Simulation summary

- orthorhombic ordered Cs0.6Li0.4I (space group Imm2): PBEsol formation energy per atom -1.58 eV/atom
- orthorhombic barium trisulfide (space group Aea2), [010] axis strained uniaxially by +2.4%: PBEsol (remark: without LO-TO splitting) top zone-centre optical mode 470 cm^-1
- cubic Hf2Sc2O7 (space group Fd-3m): SevenNet-l3i5 (machine-learned potential) Hill shear modulus 82.54 GPa, VRH Young's modulus 212.8 GPa, C11 329.1 GPa, C12 87.37 GPa, C44 63.66 GPa, Poisson's ratio νH in the Hill approximation 0.289
- rhombohedral SnMgNa2Br6 (space group R3): PBEsol (remark: without LO-TO splitting) top zone-centre optical mode 212 cm^-1
- tetragonal RbK2OBr (space group P4/mmm): GAM lowest Γ-point phonon frequency excluding acoustic modes (imaginary reported as negative) 16.16 cm^-1
- monoclinic Ga2CaS2Te2 (space group C2): PBEsol directionally averaged hole effective mass (harmonic mean) 0.415 m_e, Hill shear modulus 13.95 GPa, VRH Young's modulus 36.32 GPa, Poisson's ratio νH in the Hill approximation 0.302, longitudinal wave velocity of the polycrystalline aggregate 3.415 km/s
- trigonal Al2LaC2 (space group P-3m1): HSE06 C33 293.4 GPa, C44 140.4 GPa, Poisson's ratio νH in the Hill approximation 0.172, longitudinal wave velocity of the polycrystalline aggregate 7.715 km/s, speed of sound (shear waves, polycrystal) 4.857 km/s, Debye temperature from elastic constants 662.4 K
- tetragonal HgAu2GeTe4 (space group I-42m): SevenNet-0 (machine-learned potential) C44 7.52 GPa, Poisson's ratio νH in the Hill approximation 0.430, longitudinal wave velocity of the polycrystalline aggregate 2.675 km/s, speed of sound (shear waves, polycrystal) 0.935 km/s, Debye temperature from elastic constants 98.77 K
- monoclinic magnesium metastannate (space group C2/m): HISS computed band gap 4.98 eV [lab value: MgSnO3 (phase not stated): optical gap = 3.38 eV (film, direct allowed, spray-deposited from 1:1 Mg:Sn solution, annealed at 500 C, Tauc plot)]
- tetragonal iridium oxide (space group P42/mnm): optB88-vdW average volume per atom 11.0 A^3/atom [lab value: volume = 10.68 Å³/atom (diffraction)]
- cubic SrBaFr2F6 (space group Fm-3m), (111) in-plane biaxial strain of +2%: PET-MAD-S 1.6 (machine-learned potential) average volume per atom 24.5 A^3/atom
- CsCl-type ruthenium aluminide: r2SCAN DOS within ~0.2 eV of EF 0.750 states/eV per atom, average vF 5.863 10⁵ m/s
- rhombohedral ScKO2 (space group R3m): RPA@r2SCAN formation energy per atom -3.02 eV/atom
- AlB2N3 (space group P-4m2), +0.5% biaxial strain in the (001) plane: HSE06 strain along the (001) plane normal -0.272 %
- B3 zinc oxide: HSE06 computed direct band gap 2.349 eV [lab value: band gap = 3.27 eV (zinc blende)]
- trigonal InCdRbBr6 (space group P312): r2SCAN+D3(BJ)-ATM (remark: doubtful) directionally averaged hole effective mass (harmonic mean) 2.394 m_e